rev-vdW-DF2 run on AuAlSe2 (space group R-3m) finished: volume = 23.4 Å³ per atom
DFT (PBEsol) run on Ga4TiO8 (space group C2/m) finished: volume = 11.2 Å³ per atom
rSCAN run on In2ScN3 (space group P3m1) finished: volume = 15.2 Å³ per atom
DFT (r2SCAN) run on PbCdTe2 (space group P3m1) finished: volume = 40.9 Å³ per atom
hybrid DFT (HSE06) run on TaAl8 (space group I4/mmm) finished: volume = 16.3 Å³ per atom
PET-OMat-S+D3(BJ) (machine-learned potential) run on YAlCl6 (space group C2), -2% biaxial strain in the (001) plane finished: volume = 25.2 Å³ per atom
DFT (r2SCAN) run on GaAl5SbAs5 (space group Pmm2) finished: volume = 23.8 Å³ per atom
SevenNet-0 (machine-learned potential) run on Rb2NaNiF6 (space group Fm-3m) finished: volume = 15.5 Å³ per atom
PET-OMat-S (machine-learned potential) run on Al6BAs7 (space group R3m) finished: volume = 22.2 Å³ per atom
DFT (PBEsol) run on AlCrRh4Ga2 (space group P4/mmm), at 12 GPa finished: volume = 12.7 Å³ per atom
DFT (PBEsol) run on dimanganese nitride (space group Pnnm), +1% biaxial strain in the (001) plane finished: volume = 9.4 Å³ per atom
MACE-MPA-0 (machine-learned potential) run on Ga4N2PAs (space group P3m1) finished: volume = 16.7 Å³ per atom
PET-OMAD-S+D3(BJ) (machine-learned potential) run on bismuth disulfide (space group C2/m) finished: volume = 23.7 Å³ per atom
hybrid DFT (HSE06) run on RuCu3Al3 (space group R3m), +2% uniaxial strain along [11-20] finished: volume = 13.8 Å³ per atom
PET-OMat-S (machine-learned potential) run on Fe3Ag5CoNi (space group Pm) finished: volume = 14.8 Å³ per atom
PET-OMat-S (machine-learned potential) run on Zr5In2N3 (space group R-3m) finished: volume = 16.5 Å³ per atom
vdW-DF-C09 run on In2ScPd3 (space group P4/mmm) finished: volume = 17.5 Å³ per atom
MACE-MPA-0+D3(BJ) (machine-learned potential) run on CsRb2AsO4 (space group I-42m) finished: volume = 22.3 Å³ per atom
DFT (r2SCAN) run on In2VAsO8 (space group I-4) finished: volume = 11.0 Å³ per atom
PET-OMat-S (machine-learned potential) run on LiScPdGe (space group P4_222) finished: volume = 16.6 Å³ per atom
PET-MAD-S 1.6 (machine-learned potential) run on TaV4W5 (space group P4/mmm) finished: volume = 15.1 Å³ per atom
hybrid DFT (HSE06) run on Au2InBi (space group Pmmm) finished: volume = 24.6 Å³ per atom
DFT (PBEsol) run on Sc5InN6 (space group P4/mmm), -3% biaxial strain in the (001) plane finished: volume = 10.9 Å³ per atom
DFT (r2SCAN) run on orthoenstatite-type magnesium metagermanate finished: volume = 11.3 Å³ per atom; vs measured: MgGeO3 (C2/c): volume 10.88 Å³/atom (293 K, diffraction)
MACE-MPA-0 (machine-learned potential) run on LuSbO4 (space group I41/a) finished: volume = 12.3 Å³ per atom
CHGNet 0.3.0 (machine-learned potential) run on LiCd2GaS4 (space group I-4), +1.5% biaxial strain in the (001) plane finished: volume = 23.4 Å³ per atom
EAM (force field) run on Fe2Co2Pd3 (space group R3m), +1.6% biaxial strain in the (0001) plane finished: volume = 13.3 Å³ per atom
rev-vdW-DF2 run on TiPtS4 (space group P-3m1) finished: volume = 18.9 Å³ per atom
rVV10 run on C26H12S8 (space group P-1) finished: volume = 12.6 Å³ per atom; vs measured: volume 12.85 Å³/atom (113 K, diffraction)
DFT (r2SCAN) run on MgCdZn2Se2S2 (space group Cm) finished: volume = 23.4 Å³ per atom
LC-ωPBE run on HgMg5Se4Te2 (space group P3m1) finished: volume = 28.1 Å³ per atom
DFT (r2SCAN) run on CuTlTe2 (space group P-4m2) finished: volume = 31.5 Å³ per atom